When hexagonal In1 N2 Zr3 in P63/mmc is calculated with r²SCAN, the shear modulus G is 103 GPa and the Young modulus is 257 GPa.
When orthorhombic Cr1 Mn1 Ti1 in Amm2 is calculated with r²SCAN, the shear modulus G is 75 GPa and the Young modulus is 182 GPa.
We ran r2SCAN+U on orthorhombic Li1 Ni1 O4 Sb1 in Imma and found that its shear modulus G is 64 GPa and its Young modulus is 161 GPa.
When tetragonal F6 Li2 Tc1 in P42/mnm is calculated with r²SCAN, the shear modulus G is 30 GPa and the Young modulus is 76.5 GPa.
When tetragonal Mg1 Ni1 O2 in P4/mmm is calculated with r2SCAN+U, the shear modulus G is 124 GPa and the Young modulus is 305 GPa.
We ran r²SCAN on NbAl3 in Pm-3m and found that its shear modulus G is 78 GPa and its Young modulus is 195 GPa.
When monoclinic Cs4 Sn2 Te7 in C2/c is calculated with r2SCAN+rVV10, the shear modulus G is 6 GPa and the Young modulus is 16 GPa.
When PrTa3O9 in P21/m is calculated with r²SCAN, the shear modulus G is 92 GPa and the Young modulus is 229 GPa.
We ran r²SCAN on Mg3Cr2Si3O12 in Ia-3d and found that its shear modulus G is 69 GPa and its Young modulus is 181 GPa.
We ran r²SCAN on BiSc3Te2 in P63/mmc and found that its shear modulus G is 39 GPa and its Young modulus is 97 GPa.
We ran r²SCAN on WCoB in Pnma and found that its shear modulus G is 215 GPa and its Young modulus is 536 GPa.
When cubic BaSnO3 in Pm-3m is calculated with r2SCAN+rVV10, the shear modulus G is 106 GPa and the Young modulus is 261 GPa. In experiments on BaSnO3 (Pm-3m), the shear modulus is 99.9 GPa (ceramic, 298 K, 95% dense) and the Young's modulus is 244 GPa (cubic, ceramic).
When orthorhombic Co1 Ge1 Ta1 in Pnma is calculated with GGA-PBEsol, the shear modulus G is 113 GPa and the Young modulus is 293 GPa.
When orthorhombic Ca1 O9 P2 V2 in Pnma is calculated with r2SCAN+U, the shear modulus G is 52 GPa and the Young modulus is 132 GPa.
When tetragonal Bi1 Cs1 Hg3 in I4mm is calculated with r2SCAN+rVV10, the shear modulus G is 8 GPa and the Young modulus is 23 GPa.
When orthorhombic Au3 Pd2 Sr3 in Cmcm is calculated with GGA-PBEsol, the shear modulus G is 20 GPa and the Young modulus is 53 GPa.
When Mg3ScO4 in Cmmm is calculated with r²SCAN, the shear modulus G is 118 GPa and the Young modulus is 283 GPa.
We ran r2SCAN+rVV10 on Y2In2Se5 in P3m1 and found that its shear modulus G is 11 GPa and its Young modulus is 30 GPa.
When chalcopyrite CuAlS2 in I-42d is calculated with r2SCAN+rVV10, the shear modulus G is 38 GPa and the Young modulus is 100 GPa.
We ran r²SCAN on monoclinic C6 Ta5 Ti1 in C2/m and found that its shear modulus G is 229 GPa and its Young modulus is 557 GPa. Experimentally, C6 Ta5 Ti1 (alloy, Fm-3m) has a Young's modulus of 544 GPa.
When rhombohedral N3 Sc4 in R-3m is calculated with r²SCAN, the shear modulus G is 89 GPa and the Young modulus is 221 GPa.
When orthorhombic MoGe2 is calculated with r²SCAN, the shear modulus G is 125 GPa and the Young modulus is 301 GPa.
We ran r2SCAN+rVV10 on rock salt PrN and found that its shear modulus G is 99 GPa and its Young modulus is 243 GPa.
When rock-salt BaSe in Fm-3m is calculated with r2SCAN+rVV10, the shear modulus G is 24 GPa and the Young modulus is 59 GPa.
We ran r²SCAN on rhombohedral Ca1 Hf4 Se8 in R-3m and found that its shear modulus G is 29 GPa and its Young modulus is 71 GPa.
When orthorhombic As2 Ba2 Zn1 in Ibam is calculated with r2SCAN+rVV10, the shear modulus G is 22 GPa and the Young modulus is 57 GPa.
We ran r²SCAN on ZnRuO4 in P2/c and found that its shear modulus G is 62 GPa and its Young modulus is 164 GPa.
When triclinic BiNbO4 is calculated with r²SCAN, the shear modulus G is 49 GPa and the Young modulus is 123 GPa.
When TiNbTc2 in Fm-3m is calculated with r²SCAN, the shear modulus G is 101 GPa and the Young modulus is 265 GPa.
We ran r²SCAN on tetragonal ordered Hf0.5Zr0.5Pt3 in P4/mmm and found that its shear modulus G is 115 GPa and its Young modulus is 300 GPa.
When Sc3InN2 in P63/mmc is calculated with r²SCAN, the shear modulus G is 93 GPa and the Young modulus is 226 GPa.
When cubic Mo3 Nb1 in Fm-3m is calculated with r2SCAN+rVV10, the shear modulus G is 109 GPa and the Young modulus is 287 GPa.